Relaxed structures from a DFT study of La on Ga's site in GaN (P63mc)

They can include metastable forms and reference structures, such as a clean host or a free molecule. Learned potentials proposed many of the starting structures, and made any amorphous part.

A periodic cell (Ga35LaN36, charge +2), relaxed in HSE06 with forces of up to 0.14 eV/Å left:
72
Lattice="9.5516 0 0 4.7758 8.2719 0 0 0 10.3689" pbc="T T T"
Ga 3.283 1.9 0.048
Ga 6.244 1.892 0.046
Ga 4.793 4.614 0
Ga 7.971 4.635 0.02
Ga 11.165 4.622 0.02
Ga 12.691 7.216 0.049
Ga 9.562 7.356 0.004
Ga 6.412 7.249 0.056
N 4.791 4.608 1.938
N 9.563 7.361 1.942
N 6.389 1.849 1.965
N 3.194 1.851 1.971
N 7.979 4.602 1.958
N 11.155 4.603 1.962
N 6.379 7.367 1.972
N 12.75 7.369 1.966
N 9.572 1.845 2.142
Ga 4.786 0.914 2.604
Ga 3.201 3.699 2.603
Ga 6.38 3.7 2.6
Ga 4.79 6.433 2.607
Ga 7.985 6.44 2.606
Ga 11.141 6.439 2.603
Ga 1.624 0.923 2.672
Ga 7.957 0.918 2.679
Ga 9.569 3.702 2.656
N 4.788 0.921 4.535
N 3.205 3.695 4.541
N 6.379 3.695 4.537
N 4.792 6.435 4.54
N 7.981 6.442 4.542
N 11.15 6.44 4.537
N 1.618 0.921 4.612
N 7.961 0.92 4.613
N 9.566 3.694 4.601
Ga 3.22 1.864 5.166
Ga 6.351 1.867 5.159
Ga 9.566 1.852 5.186
Ga 4.792 4.604 5.188
Ga 7.962 4.612 5.181
Ga 11.171 4.61 5.18
Ga 6.385 7.335 5.169
Ga 12.746 7.325 5.162
Ga 9.567 7.36 5.181
N 3.214 1.861 7.112
N 6.337 1.864 7.102
N 4.787 4.601 7.147
N 7.953 4.603 7.127
N 11.169 4.598 7.122
N 6.377 7.326 7.119
N 12.739 7.309 7.104
N 9.559 7.356 7.136
N 9.545 1.822 7.24
Ga 1.661 0.891 7.621
Ga 7.881 0.872 7.587
Ga 9.563 3.743 7.722
Ga 4.778 0.92 7.751
Ga 3.197 3.688 7.766
Ga 6.376 3.686 7.763
Ga 4.784 6.433 7.758
Ga 7.973 6.431 7.752
Ga 11.142 6.424 7.758
N 7.549 0.692 9.575
N 1.935 0.76 9.612
N 4.767 0.912 9.712
N 3.199 3.698 9.731
N 6.397 3.685 9.732
N 9.581 3.854 9.666
N 7.98 6.446 9.712
N 11.126 6.427 9.713
N 4.784 6.477 9.731
La 9.468 1.69 10.234

A periodic cell (Ga35LaN36, charge +2), relaxed in DD-RSH-CAM with forces of up to 0.13 eV/Å left:
72
Lattice="9.5516 0 0 4.7758 8.2719 0 0 0 10.3689" pbc="T T T"
Ga 3.298 1.903 0.048
Ga 6.254 1.897 0.047
Ga 7.978 4.628 0.014
Ga 11.159 4.625 0.015
Ga 9.558 7.356 0.003
Ga 6.422 7.234 0.054
Ga 12.69 7.217 0.05
N 4.786 4.608 1.938
N 9.559 7.362 1.944
N 6.384 1.849 1.968
N 3.187 1.852 1.969
N 7.976 4.602 1.958
N 11.148 4.602 1.96
N 6.375 7.369 1.971
N 12.746 7.37 1.968
N 9.563 1.844 2.146
Ga 4.782 0.915 2.602
Ga 3.195 3.701 2.601
Ga 6.377 3.701 2.599
Ga 4.785 6.433 2.606
Ga 7.982 6.439 2.605
Ga 11.137 6.439 2.603
Ga 1.619 0.923 2.678
Ga 7.951 0.92 2.683
Ga 9.564 3.703 2.657
N 4.788 0.921 4.534
N 3.202 3.697 4.539
N 6.377 3.696 4.538
N 4.789 6.436 4.54
N 7.98 6.441 4.542
N 11.148 6.441 4.539
N 1.618 0.92 4.618
N 7.957 0.92 4.618
N 9.564 3.696 4.602
Ga 3.222 1.867 5.162
Ga 6.349 1.868 5.161
Ga 9.563 1.854 5.181
Ga 4.789 4.605 5.187
Ga 7.961 4.612 5.183
Ga 11.168 4.612 5.181
Ga 6.384 7.33 5.167
Ga 12.743 7.325 5.165
Ga 9.564 7.361 5.182
N 3.216 1.863 7.107
N 6.338 1.864 7.105
N 4.784 4.602 7.148
N 7.952 4.602 7.129
N 11.168 4.6 7.124
N 6.376 7.322 7.115
N 12.738 7.312 7.11
N 9.557 7.357 7.139
N 9.552 1.822 7.236
Ga 1.664 0.888 7.598
Ga 7.888 0.878 7.582
Ga 9.562 3.742 7.723
Ga 4.777 0.922 7.752
Ga 3.195 3.687 7.765
Ga 6.374 3.688 7.764
Ga 4.784 6.435 7.758
Ga 7.972 6.43 7.757
Ga 11.141 6.426 7.759
N 1.953 0.749 9.599
N 7.572 0.707 9.579
N 4.778 0.915 9.714
N 3.196 3.696 9.732
N 6.393 3.69 9.733
N 9.58 3.836 9.665
N 7.983 6.436 9.716
N 11.126 6.429 9.715
N 4.786 6.481 9.733
La 9.507 1.678 10.244
Ga 4.789 4.615 10.367
